Calculated properties

| Compound | Symmetry | Case | experimental value | Method | Remark | Calculated minimum direct energy gap [eV] |
|---|---|---|---|---|---|---|
| rhombohedral lanthanum aluminate | R-3c | - | band gap 5.6 eV (single crystal, optical measurement) | GW (G0W0 from PBE) | - | 5.875 |
| AsBiSeTe2 | - | atomically thin sheet | - | revPBE | - | 0.964 |
| Sr2ZrTiO6 | P4/mmm | at 2 GPa | - | HSE03 | - | 3.490 |
| BiS6Sb3 | - | atomically thin sheet | - | HSE06 | - | 1.548 |
| chalcopyrite silver aluminum selenide | - | -3% (100) biaxial strain | unstrained AgAlSe2 (I-42d): band gap 2.55 eV | PBE0@PBE | - | 2.836 |
| NaSbSeTe | - | sheet, -2.4% uniaxial strain along a shortest lattice vector | - | PW91 | - | 0.427 |
| hexagonal LaCl3 | P63/m | - | optical gap 6.53 eV (10 K, luminescence excitation spectrum) | GW (G0W0 from PBE) | - | 7.115 |
| monoclinic GeHf2N4 | P21/m | - | - | PBEsol | - | 1.561 |
| trigonal GeMg4O8Si | P3m1 | - | - | RPBE | - | 4.182 |
| rhombohedral ordered Sc0.75Al0.25N | R-3m | -2% strain applied along the [11-20] axis | - | PBEsol | doubtful: the gap is so narrow that the bands may be crossed or inverted | 1.234 |
| zirconium nitride chloride | - | atomically thin sheet | - | WC | - | 1.732 |
| orthorhombic Au2KO4Rb | Amm2 | -1% (001) biaxial strain | - | PBE+D3 | doubtful: it relaxed to a cell whose proportions differ from the given one's by over 8% | 1.657 |
| rock-salt calcium sulfide | Fm-3m | - | smallest direct gap 5.3 eV | HSE06 | - | 4.356 |
| Hf3Ge3N8 | R3 | - | - | PBE0@PBE | - | 4.258 |
| tungsten disulfide | - | atomically thin sheet | - | PBEsol | - | 1.936 |
| RbCl | Pm-3m | +1% biaxial strain in the (110) plane | unstrained RbCl (Fm-3m): band gap 8.3 eV | GW (G0W0 from LDA) | - | 7.765 |
| InAl3N4 | Cm | - | - | PBE0 | - | 4.428 |
| hexagonal S2SnZn | P-6m2 | using the PbZnS2 cell parameters | - | HSE06@PBE | - | 1.249 |
| tetragonal Au4LaNaO8 | I-4 | - | - | HSE06@PBE | - | 3.270 |
| TiGeC2 | P63mc | - | - | LDA | - | 1.217 |
| orthorhombic AlN4Y3 | Cmmm | - | - | PBE | - | 0.416 |
| orthorhombic Ba3O7Ti2 | Fmm2 | +2% equibiaxial strain in (001), other strain components zero | - | PBEsol | - | 2.405 |
| Bi4AsO4I | C2/m | -0.75% uniaxial strain along [001] | - | r2SCAN+D3(BJ) | - | 0.666 |
| vacancy-ordered double perovskite cesium platinum iodide | - | +2.4% (001) biaxial strain | unstrained Cs2PtI6 (Fm-3m): band gap 1.3 eV (powder, experimental gap) | r2SCAN | - | 0.769 |
| monoclinic NbO5Ta | C2/m | -2.4% strain applied along the [010] axis | - | HSE06@PBE | - | 4.346 |
| tetragonal Ga2InN3 | I-4m2 | +1% (001) biaxial strain | - | PBE | - | 0.777 |
| M'-yttrium tantalate | - | -2.25% equibiaxial strain in (001), other strain components zero | unstrained YTaO4 (C2/c): band gap 5.0 eV (transmittance) | HSE06 | - | 6.048 |
| monoclinic AlGa3In4N8 | Pm | - | - | LDA | - | 0.542 |
| wurtzite magnesium sulfide | - | - | - | HSEsol | - | 4.420 |
| hexagonal MoSe2Te2W | P-6m2 | - | - | rev-vdW-DF2 | - | 0.454 |
| tetragonal AlBP2 | P-4m2 | sheared by +4.5% between the [110] and [001] axes | - | HSE06@PBE | - | 1.411 |
| orthorhombic ordered Hf0.5Zr0.5Se2 | Pmmn | - | - | HSE06@PBE | - | 1.147 |